CrSiTe3 (R-3): calculated and measured properties

Curie temperature
- calculated, r2SCAN+rVV10: 98 K
- calculated, r2SCAN+rVV10 fit to orders, Monte Carlo: 66 K
- expt.: 32 K

Lattice constant a
- calculated, r2SCAN+rVV10: 6.814 Å
- calculated, r2SCAN+D3(BJ): 6.796 Å
- calculated, rev-vdW-DF2: 6.813 Å
- calculated, PBE+D3(BJ): 6.743 Å
- calculated, rVV10: 6.896 Å
- expt.: 6.76 Å (rhombohedral layered, hexagonal setting, X-ray diffraction)
- expt.: 6.772 Å (layered rhombohedral, hexagonal setting, powder XRD)

Density
- calculated, rVV10: 5.407 g/cm³
- calculated, PBE+D3(BJ): 5.875 g/cm³
- calculated, r2SCAN+rVV10: 5.51 g/cm³
- calculated, rev-vdW-DF2: 5.621 g/cm³
- calculated, DFT (r2SCAN): 5.22 g/cm³
- calculated, r2SCAN+D3(BJ): 5.545 g/cm³
- expt.: 5.621 g/cm³ (hexagonal, calculated from X-ray cell)